In the lab, AuVS2 (P63/mmc) shows a volume of 16.49 Å³/atom (diffraction). Calculations on AuVS2 [P63/mmc] with PBE yield a volume of 17 Å³/atom.